Simulation summary

formula & symmetry & system & method & remark & result & measured \\
\hline
cubic AuIn$_2$ & Fm$\bar{3}$m & - & DFT-LDA & - & formation energy from the elements -0.30 eV/atom & formation enthalpy -18 kcal/mol (298.15 K) \\
orthorhombic Ag$_3$Sb & Pmm2 & (100) plane strained biaxially by +2% & r²SCAN & - & a 3.121 Å; cell length b 4.806 Å; c lattice constant 5.345 Å; ρ$_{calc}$ 9.225 g/cm^3; avg. NN distance r$_{NN}$ 2.947 Å; minimum first-shell distance around Ag 2.926 Å & Ag3Sb (Pmm2): a = 2.979, b = 4.813, c = 5.215 Å (diffraction, on the paper's own axes); unstrained Ag3Sb (dyscrasite, Pmm2): density 9.74 g/cm³ \\
CaCu5-type LaCo5 & P6/mmm & -0.5% uniaxial strain along [1-100] & GGA-PBEsol & - & mean transverse normal strain 0.196 % & - \\
rock-salt TiN & Fm-3m & +0.5% uniaxial strain along [001] & GFN1-xTB (tight binding) & without LO-TO splitting & highest phonon wavenumber at q = 0 (without LO–TO splitting) 286 cm⁻¹ & - \\
orthorhombic SbB$_5$P$_6$ & Amm2 & - & PBE+D3(BJ) & - & volume per atom 16.2 Å3/atom & - \\
hexagonal MgZn & P6$_3$/mmc & - & GGA-PBEsol & - & a 5.224 Å; c lattice constant 8.864 Å; ρ$_{calc}$ 4.266 g/cm^3; avg. NN distance r$_{NN}$ 2.741 Å; minimum first-shell distance around Mg 2.706 Å; first-shell Mg bond distance (max.) 3.248 Å & - \\
tetragonal Ga$_2$NSb & P$\bar{4}$m2 & - & optB88-vdW & doubtful & DOS near E$_F$ (about ±0.2 eV) 0.351 states/eV per atom & - \\
Pb2FeNbO6 & P4/mmm & +2% uniaxial strain along [001], other dimensions held & SevenNet-0 (machine-learned potential) & not the ground state & strain-induced change in total energy 3.298 meV per atom; tension-positive uniaxial stress 3.837 GPa & - \\